Computed values

Task: estimate the r²SCAN+D3(BJ) result for SiSbTe3 [R-3, rhombohedral].
Answer: mean atomic volume 32 Å^3/atom

Q: What does GGA-PBEsol give for Co4Rh2Ir [Imm2, orthorhombic]?
A: The mean atomic volume is 12 Å^3/atom.

Task: estimate the r²SCAN result for SnMg2Cs4Si [Amm2, orthorhombic].
Answer: mean atomic volume 45 Å^3/atom

Task: estimate the GGA-PBEsol result for Ni2Ru2Mo [I4mm, tetragonal].
Answer: mean atomic volume 13 Å^3/atom

Measurements on VTmO4 (I41/amd) find a volume of 12.66 Å³/atom (diffraction).
Task: estimate the GGA-PBEsol result for VTmO4 [I41/a, tetragonal].
Answer: mean atomic volume 11 Å^3/atom

Task: estimate the GGA-PBEsol result for Cd3Zn2SeTe2S2 [Pm].
Answer: mean atomic volume 27 Å^3/atom

Q: What does GGA-PBEsol give for W2Ta5 [R-3m, rhombohedral]?
A: The mean atomic volume is 17 Å^3/atom.

Q: What does GGA-PBEsol give for Fr5Br2I3 [C2/m, monoclinic]?
A: The mean atomic volume is 55 Å^3/atom.

Q: What does GGA-PBEsol give for Sr4CaTe5 [I4/mmm]?
A: The mean atomic volume is 35 Å^3/atom.

Task: estimate the r²SCAN+SOC result for Zn3Ta [P63/mmc, hexagonal].
Answer: mean atomic volume 15 Å^3/atom

Task: estimate the r²SCAN result for Zn4Au3InNi8 [Immm, orthorhombic].
Answer: mean atomic volume 13 Å^3/atom

Task: estimate the GGA-PBEsol result for Sc2Hf2BiAs [Imma].
Answer: mean atomic volume 21 Å^3/atom

Task: estimate the r²SCAN result for GeAs2 [C2/m].
Answer: mean atomic volume 20 Å^3/atom

Q: What does GGA-PBEsol give for Ag3Au2Ni4 [C2/m, monoclinic]?
A: The mean atomic volume is 14 Å^3/atom.

Q: What does r²SCAN+D3(BJ)-ATM give for ZrSHBr [R3m, rhombohedral]?
A: The mean atomic volume is 18 Å^3/atom.

Task: estimate the GGA-PBEsol result for In2Ag2Se3S [Pc, monoclinic].
Answer: mean atomic volume 26 Å^3/atom

Q: What does PET-MAD-S 1.6 (machine-learned potential) give for Zn5LiCu8 [C2/m, monoclinic]?
A: The mean atomic volume is 12 Å^3/atom.

Task: estimate the HSE result for MgCa3F8 [Immm, orthorhombic].
Answer: mean atomic volume 15 Å^3/atom

Task: estimate the SevenNet-0 (machine-learned potential) result for MnFe2Co3Ni4 [Pmm2].
Answer: mean atomic volume 11 Å^3/atom

Q: What does PET-MAD-S 1.6+D3(BJ) (machine-learned potential) give for Al5Ga2N7 [C2/m, monoclinic]?
A: The mean atomic volume is 8 Å^3/atom.

In experiments on Pb2Lu (I4/mmm), the volume is 30.03 Å³/atom (diffraction).
Q: What does r²SCAN+SOC give for Pb2Lu [I4/mmm, tetragonal]?
A: The mean atomic volume is 28 Å^3/atom.

When GaCuSe2 (I-42d) is measured, the volume is 21.76 Å³/atom (293 K, diffraction).
Q: What does GGA-PBEsol give for chalcopyrite GaCuSe2?
A: The mean atomic volume is 22 Å^3/atom.

Q: What does GGA-PBEsol give for MgGa12 [Im-3]?
A: The mean atomic volume is 18 Å^3/atom.

Task: estimate the r²SCAN result for BiRaSbO6 [C2, monoclinic].
Answer: mean atomic volume 17 Å^3/atom